First-principles data

1. Fe-Co-Ni compound FeCo₃Ni₁₂ (No. 123): v2-sregTM calculated Eg 0.0 eV
2. SiSb₄S₇ (No. 164): GW (G0W0 from HSE06) calculated Eg 0.6 eV
3. C₇H₅P (No. 7), at 1.5 GPa: rVV10 (remark: doubtful: the cell isn't fully relaxed) calculated Eg 2.3 eV
4. NaNi2Ga (P63/mmc): HISS calculated Eg 0.0 eV
5. Kr (krypton) (No. 194), +2% uniaxial strain along [1-100]: ωB97X calculated Eg 12.9 eV; vs measured: unstrained Kr (solid, Fm-3m): band gap 11.61 eV
6. Bi₂Se₃ (bismuth triselenide) (No. 164): HSE06+D3(BJ) calculated Eg 0.8 eV; vs measured: Bi2Se3 (tetradymite, R-3m): band gap 0.27 eV (298 K)
7. Y-Cu-Ga compound YCu₂Ga₂ (No. 129): r2SCAN calculated Eg 0.0 eV
8. C₄Cl₃CoO₄Pb (No. 146), on the lattice of C4Cl3CoO4Sn: HSE06+D3 calculated Eg 3.5 eV
9. In₆GaAlN₆Sb₂ (No. 8): HSE06 calculated Eg 0.0 eV
10. RbBeAs (P63/mmc): RS-DDH calculated Eg 1.5 eV
11. SnS2 (P-6m2): evGW@r2SCAN calculated Eg 1.5 eV; vs measured: SnS2 (P-3m1): band gap 2.28 eV (single crystal, XPS and inverse photoemission)
12. TiSnPtS6 (R3), +1% biaxial strain in the (0001) plane: TASK calculated Eg 1.0 eV
13. TlCrO2Cl2 (Pmm2), spins alternating (001) planes: PBE0 calculated Eg 3.3 eV
14. SrIn2CdCl6 (R3), on the lattice of CaIn2CdCl6: HLE16 calculated Eg 4.0 eV
15. Ag-Cu compound Ag₃Cu₄ (No. 139), -3% biaxial strain in the (001) plane: r2SCAN calculated Eg 0.0 eV
16. lead iridium bismuth oxide (Pb₂IrBiO₆) (No. 148): LDA calculated Eg 0.0 eV
17. PtRh4 (I4/m): vdW-DF3-opt2 calculated Eg 0.0 eV
18. Hg₄Se₃S (No. 8): LDA calculated Eg 0.8 eV
19. Mg₄Pb₂SSe₅ (No. 156), on the lattice of Pb2Cd4SSe5: HSE06 calculated Eg 1.7 eV
20. Mo-Os compound MoOs₃ (No. 59), on the lattice of CrOs3: HSE12s+SOC calculated Eg 0.0 eV
21. indium tantalum niobium oxide (In₂TaNbO₈) (No. 3): HSE06 calculated Eg 5.0 eV
22. PbGaBO4 (Pnma): r2SCAN calculated Eg 3.6 eV
23. In5GaAlP7 (R3m), -1.2% biaxial strain in the (0001) plane: HSE06 calculated Eg 1.5 eV
24. calcium cobalt fluoride (CaCoF₆) (No. 166): TASK calculated Eg 0.9 eV
25. Re₂HfS₃Se₂Te (No. 8), -2.4% biaxial strain in the (001) plane: PBE0 (remark: doubtful: the step to a band edge, which was taken from another method's bands, may not hold here) calculated Eg 1.7 eV
26. cesium sodium telluride (Cs₃NaTe₄) (No. 71): B1WC calculated Eg 1.2 eV
27. calcium bismuth oxide (Ca₅Bi₂O₂) (No. 123), +2.4% biaxial strain in the (001) plane: evGW0@r2SCAN calculated Eg 2.4 eV
28. GdLaO3 (P63/mmc): TPSSh calculated Eg 3.5 eV
29. yttrium scandium hafnium nitride (YSc₂Hf₃N₆) (No. 12), +3% biaxial strain in the (010) plane: BEEF-vdW calculated Eg 0.0 eV
30. Y4Pt3Ga (Pmm2), +2% biaxial strain in the (001) plane, other dimensions held: HSE06 calculated Eg 0.0 eV
31. indium tin fluoride (In₂SnF₄) (No. 139): GW (G0W0 from PBEsol) calculated Eg 1.9 eV
32. Zr-Ag-Sn compound ZrAgSn (No. 139), on the lattice of ZrAgGe: r2SCAN calculated Eg 0.0 eV